DFT results

When La2ScAlO6 [I4/m] is calculated with N12, the calculated band gap is 3.49 eV.
We ran r2SCAN on Ba3In2O6 [I4/mmm] (-2.4% biaxial strain in the (001) plane, other dimensions held) and found that its calculated band gap is 1.46 eV. In experiments on unstrained Ba3In2O6 (tetragonal, I4/mmm), the band gap is 2.8 eV (powder).
We ran PBEsol on CuAg6 [R-3m] (at 10 GPa) and found that its calculated band gap is 0.00 eV.
We ran r2SCAN on V5Ge [Cmmm] and found that its calculated band gap is 0.00 eV.
We ran r2SCAN-L on FeNi2Pd2Cu3 [P4mm] and found that its calculated band gap is 0.00 eV.
We ran ωB97X on NaLiZnTe2 [P3m1] (+3% biaxial strain in the (0001) plane, other dimensions held) and found that its calculated band gap is 5.58 eV.
We ran HSE06 on LiHg2TlTe4 [Ama2] and found that its calculated band gap is 0.48 eV.
When C14H8S6 [P21/c] is calculated with mBEEF, the calculated band gap is 1.31 eV.
We ran PBEsol on BaSn2Te3 [P-3m1] (-1.2% uniaxial strain along [0001]) and found that its calculated band gap is 0.52 eV.
We ran HSE06 on Au3Hg2In3Se8 [P-4] and found that its calculated band gap is 0.00 eV.
We ran r2SCAN on ordered Hg0.5Zn0.5Se [Cm] (+0.75% uniaxial strain along [11-20]) and found that its calculated band gap is 0.20 eV.
We ran LDA on ordered Cs2SeTe0.5S1.5 [Cc] (P1 order with 62% unlike pairs) (remark: doubtful: a label or description may not fit the structure that was computed) and found that its calculated band gap is 0.80 eV.
We ran DSH on ScInTeS5 [P1] (on the lattice of InGaTeS5) and found that its calculated band gap is 2.56 eV.
When PdAu4Ag [F-43m] is calculated with r2SCAN, the calculated band gap is 0.00 eV.
When FeSi2 [Cmce] (+3% biaxial strain in the (100) plane) is calculated with HSE06, the calculated band gap is 1.53 eV. In experiments on FeSi2 (β, Cmce), the band gap is 0.83 eV (single crystal, indirect, p-type, extrapolated to 0 K, exciton binding energy of 12.6 meV assumed, optical absorption).
We ran evGW0@r2SCAN on InGeS3 [C2/m] (at 1.5 GPa) and found that its calculated band gap is 1.95 eV.
We ran GW (G0W0@r2SCAN) on KAlTe2 [P42/m] (-1.5% biaxial strain in the (001) plane) and found that its calculated band gap is 3.71 eV.
We ran HISS on La3CuZrS7 [P63] (+1.2% biaxial strain in the (10-10) plane) and found that its calculated band gap is 3.22 eV.
We ran r2SCAN-L on PdCu3Au [Cm] and found that its calculated band gap is 0.00 eV.
We ran PBEsol on ordered Sc0.5Al2.5BN4 [P3m1] and found that its calculated band gap is 2.24 eV.
We ran BEEF-vdW on Pt3CuZn4 [Cmcm] and found that its calculated band gap is 0.00 eV.
We ran WC on ZnMoO4 [I41/a] and found that its calculated band gap is 1.57 eV. Experimentally, ZnMoO4 (wolframite, P2/c) has a band gap of 3.22 eV.
When MgPt2Al [P4/mmm] (+1% uniaxial strain along [001], other dimensions held) is calculated with LAK, the calculated band gap is 0.00 eV.
We ran HSEsol on Sr2MnO3 [C2/c] (+2% biaxial strain in the (001) plane) (remark: not the ground state) and found that its calculated band gap is 2.23 eV.
We ran GW (G0W0@HSE06) on ordered AlTe0.5Se0.5 [P3m1] and found that its calculated band gap is 2.13 eV.
We ran LDA on Ru3CoAl4 [I4/mmm] (+1.5% biaxial strain in the (110) plane) and found that its calculated band gap is 0.00 eV.
We ran r2SCAN on NiCo3Ge3Si [R3] (-2.4% biaxial strain in the (10-10) plane, other dimensions held) and found that its calculated band gap is 0.00 eV.
When SrNdPd2As2 [Imm2] is calculated with HSE06, the calculated band gap is 0.00 eV.
We ran HSE12 on La3NbO7 [Pnma] and found that its calculated band gap is 4.94 eV. In the lab, La3NbO7 (phase not stated) shows a band gap of 3.9 eV (powder).
When Ir4HgTl3 [P4/mmm] is calculated with vdW-DF-cx, the calculated band gap is 0.00 eV.
We ran PBEsol on Ba3ZrTi2O9 [Pmm2] (+2% biaxial strain in the (010) plane) and found that its calculated band gap is 2.14 eV.
We ran revTPSS on TiCoC2 [P4/nmm] and found that its calculated band gap is 0.00 eV.